Simulation summary

WC run on ordered AlP0.5Sb0.5 [P4/mmm, #123], at 6 GPa finished: density of states within about 0.2 eV of the Fermi energy = 0.473 states/eV per atom
r²SCAN+D3(BJ)+SOC run on Th5Sn3 [P63/mcm, #193] finished: theoretical band gap Eg = 0.00 eV
WC run on bct Sn [I4/mmm, #139] finished: elastic stiffness constant C13 = 47.12 GPa, elastic stiffness constant C33 = 72.37 GPa, elastic stiffness constant C44 = 13.83 GPa, νH = 0.380, longitudinal acoustic velocity (polycrystalline average) = 3.150 km s⁻¹, shear sound speed (polycrystalline) = 1.388 km s⁻¹; vs experiment: Sn (I41/amd): longitudinal speed of sound = 3.32 km/s (298 K), transverse speed of sound = 1670 m/s (298 K, rolled); Sn (beta (white tin), I41/amd): Poisson's ratio = 0.33
r2SCAN meta-GGA run on spinel Y2CdS4 [Fd-3m], +1.5% biaxial strain in the (001) plane finished: mass density = 3.865 g/cm³, avg. NN distance rNN = 2.626 Å, minimum first-shell distance around S = 2.583 Å, first-shell S bond distance (max.) = 2.752 Å, lattice strain Δd/d0 of the (001) planes = -1.925 %; vs experiment: unstrained Y2CdS4 (spinel, Fd-3m): density = 3.94 g/cm³ (X-ray density)
DFT (PBE) run on ordered Cd0.5Zn0.5SiO3 [R3, #146], +3% uniaxial strain along [1-100], other dimensions held (remark: doubtful) finished: hole effective mass (harmonic mean over directions) = 2.198 m₀
DFT (PBE) run on Fe3Co2Ni [Cmmm, #65] finished: unit-cell parameter a = 3.895 Å, b-axis lattice constant = 11.70 Å, unit-cell parameter c = 3.022 Å, mass density = 8.299 g/cm³, avg. NN distance rNN = 2.455 Å, minimum first-shell distance around Co = 2.445 Å
DFT-LDA run on Ge3C2S2 [P3, #143] finished: theoretical band gap Eg = 0.00 eV
DFT (PBE) run on PbGeSe4 [Cmmm, #65] finished: formation energy = 0.10 eV/atom
DFT-LDA run on zinc-blende CdSe finished: volume = 27.2 Å3/atom; vs experiment: CdSe (P63mc): volume = 28.05 Å³/atom (diffraction)
SevenNet-0 (machine-learned potential) run on TiVO3 [R-3, #148], +1% biaxial strain in the (0001) plane (remark: not the ground state) finished: volume = 11.0 Å3/atom
rev-vdW-DF2 run on Cd2Bi2Te5 [P-3m1], +1.5% uniaxial strain along [1-100], other dimensions held (remark: doubtful) finished: density of states within about 0.2 eV of the Fermi energy = 0.085 states/eV per atom
DFT (PBEsol) run on LuScO3 [R3m, #160] finished: volume = 12.8 Å3/atom
DFT-LDA run on ordered AlSe0.5S0.5 [R3m, #160], at 1.5 GPa finished: theoretical direct gap Eg,dir = 2.284 eV
PBE+U run on CuInC2O6 [R-3], at 4.5 GPa finished: volume = 10.5 Å3/atom
r²SCAN+rVV10 run on GeAs2S2Te2 [R3m, #160] (remark: doubtful: it includes the strain energy of another functional's geometry) finished: formation energy = 0.06 eV/atom
DFT (PBEsol) run on HfZrTi2O8 [P422], -4.5% uniaxial strain along [110] finished: volume = 10.2 Å3/atom
MACE-MPA-0 (machine-learned potential) run on LaAl2GaO6 [R3, #146] finished: min. optical phonon freq. at Γ (imag. as negative) = 112.4 cm^-1
DFT (PBEsol) run on CdS [P63mc, #186] finished: volume = 24.8 Å3/atom; vs experiment: CdS (F-43m): volume = 24.81 Å³/atom (diffraction)
DFT (PBEsol) run on TaNbCN [Pmm2, #25], +2.4% biaxial strain in the (010) plane finished: volume = 11.3 Å3/atom
DFT (PBE) run on ordered Sn0.5Ge0.5 [P63/mmc, #194] finished: density of states within about 0.2 eV of the Fermi energy = 0.505 states/eV per atom
HSE06 hybrid DFT run on ScAl2N3 [P63mc, #186], on the lattice of GaAl2N3 finished: theoretical band gap Eg = 4.48 eV
PBEsol+SOC run on ordered PtPdSi1.5Ge0.5 [Pm, #6] finished: theoretical band gap Eg = 0.00 eV
DFT (PBE) run on Ti3Se5S, freestanding sheet finished: density of states within about 0.2 eV of the Fermi energy = 0.252 states/eV per atom
r2SCAN meta-GGA run on C15 HfW2 [Fd-3m, #227] finished: volume = 18.2 Å3/atom; vs experiment: volume = 18.28 Å³/atom (diffraction)
DFT (PBEsol) run on LuGa2AlS6 [R3], +4.5% biaxial strain in the (0001) plane finished: hole effective mass (harmonic mean over directions) = 0.479 m₀, average in-plane normal stress (+ tensile, − compressive) = 6.732 GPa
DFT (PBEsol) run on CoFe [Imma] finished: mass density = 8.709 g/cm³, avg. NN distance rNN = 2.413 Å, unit-cell parameter a = 2.787 Å, b-axis lattice constant = 3.955 Å, unit-cell parameter c = 7.940 Å, ⟨dNN⟩ (Co site, 12-fold coordination) = 2.545 Å; vs experiment: CoFe (wairauite, Pm-3m): density = 8.2 g/cm³
DFT (PBEsol) run on NbW2Mo [P2/m, #10], +1% biaxial strain in the (001) plane finished: volume = 16.1 Å3/atom
optB88-vdW run on HgBr [I4/mmm, #139], -0.8% uniaxial strain along [100] finished: average electron effective mass = 0.34 m₀
PET-OMAD-S (machine-learned potential) run on ordered CoGe0.5Si0.5 [P21, #4], -2.4% biaxial strain in the (100) plane, other dimensions held finished: energy difference ΔE with respect to the unstrained lattice = 20.24 meV atom⁻¹, average in-plane normal stress (+ tensile, − compressive) = -12.97 GPa
DFT-LDA run on SnTiO2Te [Pmm2, #25] finished: density of states within about 0.2 eV of the Fermi energy = 0.091 states/eV per atom
PBE+D3(BJ) run on In4Al2P5Sb [Pm, #6], -3% uniaxial strain along [001] finished: volume = 24.7 Å3/atom
PBE0@PBE run on ordered Ge0.5Si0.5O2 [F-43m, #216] finished: theoretical direct gap Eg,dir = 6.779 eV